Crystal & Space group & System & Theory & Remark & Result & experiment \\
\hline
rhombohedral perovskite AlLaO3 & - & - & DD-PBE0 & - & calculated minimum direct band gap 5.777 eV & band gap 5.6 eV (single crystal, optical measurement) \\
MgAg2SnTe4 & Fmm2 & - & SCAN & - & calculated VBM–CBM gap 0.25 eV & - \\
Lu6Se5 & C2/m & under biaxial strain of +1.6% in the (001) plane, other dimensions fixed & DFT (PBEsol) & - & mean density of states in a window of roughly ±0.4 eV centred on E_F 0.541 states/eV per atom; E(ε) − E(0) 6.233 meV atom⁻¹; avg. in-plane stress (+ = tension) 2.712 GPa & - \\
HfFeF6 & R-3 & - & HSE06 hybrid DFT & - & magnetic moment 0.50 Bohr magnetons per atom & - \\
Ti2Ba3O7 & Imm2 & -3% equibiaxial strain in (010) & SG4 & - & E(ε) − E(0) 21.81 meV atom⁻¹; avg. in-plane stress (+ = tension) -9.047 GPa & - \\
AlRhCu2Ni2 & Imm2 & - & r2SCAN meta-GGA & doubtful: the average over energy may be far from the value at the Fermi level itself, and can even change the other way & mean density of states in a window of roughly ±0.2 eV centred on E_F 0.807 states/eV per atom & - \\
BaGe6 & Cmcm & - & DFT-LDA & - & mean density of states in a window of roughly ±0.4 eV centred on E_F 0.264 states/eV per atom & - \\
MoSe2 & C2/m & pressurized to 2 GPa & rVV10 & - & volume 20.7 Å3/atom & - \\
InZnTi & P63/mmc & - & r2SCAN meta-GGA & - & elastic stiffness coefficient c33 184.5 GPa; elastic stiffness coefficient c44 71.20 GPa; Hill-averaged Poisson ratio 0.254; polycrystalline P-wave velocity 5.101 km/s; polycrystalline transverse sound velocity 2.930 km/s; θ_D^el 373.1 K & - \\
Ga2NP & Pmn21 & - & r2SCAN meta-GGA & - & volumetric mass density 4.968 g/cc; mean distance to the closest neighbouring atom 2.061 Å; unit cell dimension a 3.496 Å; b-axis lattice constant 6.159 Å; lattice parameter c 5.725 Å; average Ga-site bond length (first coordination sphere) 2.039 Å & - \\
Li8Pt & I4/mmm & -1.2% equibiaxial strain in (001) & SCAN+rVV10 & - & calculated VBM–CBM gap 0.00 eV & - \\
W4Ag & I4/m & - & DFT (PBEsol) & - & heat of formation 0.46 eV atom⁻¹ & - \\